With HSE06 hybrid DFT, we obtain for monoclinic Zr2CoGe2 [C2/m, no. 12] (pressurized to 15 GPa) a density of states within about 0.2 eV of the Fermi level of 0.359 states/eV per atom.
Calculations on β-SnSe with r²SCAN+rVV10 yield a volume of 26.5 Å³ per atom. As measured, SnSe (Fm-3m) has a volume of 27.27 Å³/atom (diffraction).
Calculations on orthorhombic Cu2CoSe3 [Pmmn, no. 59] with DFT (PBEsol) yield a reflectance at 589 nm of 52.28 %, a refractive index at 589 nm of 2.004, an extinction coefficient at 589 nm of 2.788, a refractive index at 193 nm of 1.643 and an extinction coefficient at 193 nm of 1.600.
With TM, we obtain for trigonal VPtS3Se [P3m1, no. 156] (NSP calculation) a density of states within about 0.4 eV of the Fermi level of 0.459 states/eV per atom.
Calculations on tetragonal Zr2RuPt3Si4 [P-4m2, no. 115] (pressurized to 15 GPa) with r2SCAN meta-GGA yield a volume of 15.0 Å³ per atom.
Calculations on monoclinic Li2MgY3S6 [C2/m, no. 12] with r²SCAN-L (remark: doubtful: the cell isn't fully relaxed) yield a volume of 19.5 Å³ per atom.
Calculations on SrAg2Pt [Cmcm] with DFT-LDA yield a density of states within about 0.2 eV of the Fermi level of 0.322 states/eV per atom.
With BEEF-vdW, we obtain for Cu3CS4 [I-42m] a density of states within about 0.2 eV of the Fermi level of 0.675 states/eV per atom.
Calculations on hexagonal HfPo [P63/mmc, no. 194] with PBEsol+SOC yield a mean Fermi velocity of 2.174 10⁵ m/s.
With LC-ωPBE, we obtain for triclinic Mg4Sn3GeAs8 [P1, no. 1] (+2% uniaxial deformation along [001], cell otherwise fixed) a theoretical band gap of 5.70 eV.
With DFT (PBEsol), we obtain for cubic In2Ge2O7 [Fd-3m, no. 227] (+2.4% uniaxial deformation along [110], cell otherwise fixed) an energy relative to the unstrained cell of 5.172 meV/atom and a uniaxial stress, positive in tension of 6.992 GPa.
Calculations on Nb2Ru3IrCo2 [Pmm2] (at 5 GPa) with BEEF-vdW yield a volume of 13.8 Å³ per atom.
With PBEsol+DMFT, we obtain for TaMnSe5 [P21/m] (+0.75% uniaxial strain along [010]) (remark: not the ground state) a largest lasting moment of a d shell in the paramagnet of 3.672 μB and a largest instantaneous moment of a d shell of 3.827 μB.
Calculations on orthorhombic MoW3Te8 [Imm2, no. 44] (under biaxial strain of +2% in the (010) plane, other dimensions fixed) with LAK yield a theoretical band gap of 0.83 eV.
Calculations on FePd5Sb [P4/mmm] (-2.25% uniaxial strain along [110]) with AM05 yield a net magnetic moment of 0.00 μB per atom.
Calculations on trigonal Pt3SeS3Te2 [P3m1, no. 156] (P3m1 configuration, 17% heteroatomic pairs) with HSE06+D3(BJ) yield a density of states within about 0.4 eV of the Fermi level of 0.174 states/eV per atom.
Calculations on rhombohedral InGaAl3Sb5 [R3m, no. 160] (+3% equibiaxial strain in (0001)) with HSE06 hybrid DFT yield a lattice constant a of 4.547 Å, a lattice constant c of 53.26 Å, a density of 4.567 g/cm³, a mean distance to the nearest neighbour of 2.693 Å, a shortest distance from In to its first shell of neighbours of 2.806 Å and a longest distance from In to its first shell of neighbours of 2.833 Å.
With BEEF-vdW, we obtain for trigonal TiSn2SSe5 [P3m1, no. 156] a theoretical band gap of 0.34 eV.
With r²SCAN+D3(BJ), we obtain for Zr2GeBiTe2 [P-4m2] a reflectance at 589 nm of 48.80 %, a refractive index at 589 nm of 3.921, an extinction coefficient at 589 nm of 2.533, a refractive index at 193 nm of 1.137 and an extinction coefficient at 193 nm of 2.343.
Calculations on rhombohedral Hf2V3Rh [R-3m, no. 166] with HSE06 hybrid DFT yield a bulk modulus of 191 GPa.
With r2SCAN meta-GGA, we obtain for TiC [P-6m2] a density of 4.606 g/cm³, a mean distance to the nearest neighbour of 2.213 Å, a lattice constant a of 3.043 Å, a lattice constant c of 2.691 Å and a shortest distance from Ti to another atom of 2.213 Å. In the lab, TiC (cubic, Fm-3m) shows a density of 4.9 g/cm³.
With rev-vdW-DF2, we obtain for rhombohedral SrCl2 [R-3m, no. 166] a volume of 29.6 Å³ per atom. Measurements on SrCl2 (Fm-3m) find a volume of 28.23 Å³/atom (diffraction).
Calculations on wolframite-type ScTaO4 with G0W0+BSE yield a binding energy of the lowest direct exciton of 0.686 eV, an energy of the lowest bright exciton of 5.945 eV and a refractive index at 589 nm with excitons of 2.202.
With OFR2, we obtain for hexagonal EuAuBi [P63/mmc, no. 194] (remark: doubtful: it includes the strain energy of another functional's geometry) a formation energy of -0.74 eV per atom.
With r2SCAN meta-GGA, we obtain for hexagonal InCuAl2O4 [P-6m2, no. 187] (uniaxial [11-20] strain of -2.25%) an energy relative to the unstrained cell of 5.620 meV/atom and a uniaxial stress, positive in tension of -7.354 GPa.
Calculations on triclinic C16H8N2 [P-1, no. 2] (pressurized to 4 GPa) with HSE06+D3 yield a mean electron effective mass of 1.38 electron masses.
Calculations on orthorhombic In3Al2As3Sb2 [Imm2, no. 44] with WC (remark: doubtful: the gap is so narrow that the bands may be crossed or inverted) yield a theoretical smallest direct gap of 0.034 eV.
With HSE06+D3, we obtain for monoclinic C6H6INO [P21, no. 4] (pressurized to 1.5 GPa) a density of 2.463 g/cm³, a mean distance to the nearest neighbour of 1.190 Å, a shortest distance from C to its first shell of neighbours of 1.080 Å, a longest distance from C to its first shell of neighbours of 1.499 Å and a change in volume of -9.847 %.
With PBEsol+DMFT, we obtain for orthorhombic GdRhGa [Cmcm, no. 63] (remark: 4f levels left out) a theoretical band gap of 0.00 eV.
With HSE06@PBE, we obtain for hexagonal LiIO3 (+2% uniaxial deformation along [0001], cell otherwise fixed) a theoretical band gap of 4.67 eV. In experiments on unstrained LiIO3 (P63), the band gap is 4.0 eV (298 K).
With HSE06+D3(BJ), we obtain for rhombohedral SnZr2S3Se3 [R3, no. 146] an onset of strong absorption (10 per μm) of 1.801 eV, a reflectance at 589 nm of 35.55 %, a refractive index at 589 nm of 3.440, an extinction coefficient at 589 nm of 1.279, a refractive index at 193 nm of 2.563 and an extinction coefficient at 193 nm of 2.029.
With revM06, we obtain for rock-salt YN [Fm-3m, no. 225] (+0.8% equibiaxial strain in (110)) a theoretical band gap of 2.72 eV. Experimentally, unstrained YN (Fm-3m) has a band gap of 1.5 eV.